Task: estimate the DFT (PBEsol) result for Ge3Si (P3m1).
Answer: atomic volume 22 Å³ per atom

Q: What does DFT (PBE) give for In5NP3As (Cc) (Cc ordered phase, 47% dissimilar pairs)?
A: The atomic volume is 25 Å³ per atom.

Task: estimate the DFT (PBEsol) result for CdHg3Se2Te2 (Pm).
Answer: atomic volume 32 Å³ per atom

Task: estimate the DFT (PBE) result for an atomically thin sheet of In5GaSe6 (biaxial in-plane strain ε = +2.4%).
Answer: electron affinity 4.8 eV

Q: What does rev-vdW-DF2 give for AlB3N4 (Imm2) (at 4.5 GPa)?
A: The theoretical smallest valence-to-conduction band gap at the same k-point is 3.161 eV.

Q: What does DFT (r2SCAN) give for ordered EuCd0.5Zn0.5 (P4/mmm) (remark: doubtful)?
A: The density of states within about 0.2 eV of the Fermi energy is 1.247 states/eV per atom, the mean magnitude of the group velocity on the Fermi surface is 2.438 10⁵ m/s and the spin polarisation of the electronic states near the Fermi level is 58.75 %.

Task: estimate the DFT (LDA) result for ordered Mg0.25Zn0.75O (Pm) (shear strain of +4.5% between the [100] and [001] directions).
Answer: average electron effective mass 0.20 m₀

Q: What does TPSS give for CaMg2Bi2 (P-3m1)?
A: The atomic volume is 30 Å³ per atom.
In the lab, it shows a volume of 29.57 Å³/atom (173 K, diffraction).

Q: What does DFT (PBE) give for SrNi2Ga9 (P6/mmm)?
A: The atomic volume is 18 Å³ per atom.

Q: What does RPBE give for a sheet of CuSnO2 (+0.8% biaxial strain in its plane) (remark: doubtful)?
A: The work function is 5.0 eV.

Task: estimate the PBE+D4 result for defect chalcopyrite zinc indium selenide.
Answer: atomic volume 27 Å³ per atom
Measurements on ZnIn2Se4 (I-4) find a volume of 26.60 Å³/atom (diffraction).

Q: What does LDA (VWN) give for ordered WS1.5Se0.5 (Cm) (under biaxial strain of +2% in the (100) plane) (remark: doubtful: it includes the strain energy of another functional's geometry)?
A: The energy relative to the unstrained structure is 22.68 meV atom⁻¹.

Task: estimate the PET-OMAD-S+D3(BJ) (machine-learned potential) result for ZnSn3O4 (P4mm) (at 6 GPa).
Answer: atomic volume 14 Å³ per atom

Task: estimate the DFT (PBEsol) result for KNa4AgSb2 (R-3m).
Answer: ΔHf -0.4 eV/atom

Task: estimate the DFT (PBE) result for Ta3VO10 (Pm) (under biaxial strain of +0.8% in the (001) plane).
Answer: atomic volume 14 Å³ per atom

Task: estimate the PBE+D3(BJ) result for ZnSnO2 (P4mm) (on the lattice of CdSnO2).
Answer: average nearest-neighbor distance ⟨dNN⟩ 2.097 Å and mean distance d_avg of the 4 nearest atoms from the Zn site 2.042 Å

Q: What does WC give for MnP-type PtGe (Pnma)?
A: The theoretical electronic band gap is 0.0 eV.
As measured, it has a band gap of 0 eV (B31, a metal, no gap).

Task: estimate the DFT (PBE) result for Ga3Sb2P5 (R3m) (remark: doubtful: the gap is so narrow that the bands may be inverted).
Answer: average electron effective mass 0.20 m₀

Q: What does DFT (PBE) give for RbAsF6 (rubidium hexafluoroarsenate(V)) (R-3) (uniaxial [0001] strain of -0.8%) (remark: doubtful)?
A: The lattice parameter c is 15.43 Å.

Q: What does DFT (PBE) give for BiCu3S3 (R-3) ((0001) in-plane biaxial strain of +1.6%, no out-of-plane cell relaxation)?
A: The theoretical smallest valence-to-conduction band gap at the same k-point is 0.505 eV.
Experimentally, BiCu3S3 (P212121) has a smallest direct gap of 1.18 eV (film, 80 K, optical absorption onset).

Task: estimate the MS2 result for BaSrOTe (P4/mmm).
Answer: average electron effective mass 0.33 m₀

Q: What does CHGNet 0.3.0+D3(BJ) (machine-learned potential) give for ordered W0.75Mo0.25S2 (P-6m2) (under biaxial strain of +1.5% in the (0001) plane)?
A: The energy relative to the unstrained structure is 5.570 meV atom⁻¹ and the mean in-plane stress (negative in compression) is 3.268 GPa.

Task: estimate the DFT (r2SCAN) result for Co3InAlO6 (Cm).
Answer: total magnetic moment per atom 0.0 Bohr magnetons per atom

Task: estimate the RPBE result for MnHg3 (P4/mmm) (remark: doubtful: it includes the strain energy of another functional's geometry).
Answer: ΔHf 0.4 eV/atom